Q: What does GGA-PBEsol give for wurtzite ZnTe (P63mc)?
A: The lowest zone-centre optic mode frequency (negative when imaginary) is 42.28 1/cm, the direction-averaged lattice contribution to the thermal conductivity at 300 K is 18.29 W/mK, the phonon thermal conductivity κ_ph in the plane normal to c at 300 K is 18.18 W/mK, the κ_L along the c axis at 300 K is 18.50 W/mK and the average κ_L at 300 K (isotopically pure) is 18.97 W/mK.
In the lab, ZnTe (F-43m) shows a thermal conductivity of 13.21 W/(m K) (295 K, photopyroelectric diffusivity and effusivity) and a thermal conductivity of 0.18 W/(cm K) (300 K, lattice part). In the lab, ZnTe (cubic, F-43m) shows a thermal conductivity of 0.18 W/(cm K) (300 K).

Q: What does MS1 give for TiCu2 (P6/mmm)?
A: The average DOS within approximately ±0.4 eV of the Fermi level is 0.668 states/eV per atom.

Task: estimate the r²SCAN result for BiInO3 (R3c).
Answer: lowest zone-centre optic mode frequency (negative when imaginary) 79.43 1/cm, direction-averaged lattice contribution to the thermal conductivity at 300 K 4.222 W/mK, phonon thermal conductivity κ_ph in the plane normal to c at 300 K 4.104 W/mK, κ_L along the c axis at 300 K 4.458 W/mK and average κ_L at 300 K (isotopically pure) 4.223 W/mK

Q: What does GGA-PBEsol give for Co4Cu5 (I4/mmm)?
A: The transverse acoustic velocity v_T in polycrystalline form is 2.841 km/s and the Debye temperature from elastic constants is 427.7 K.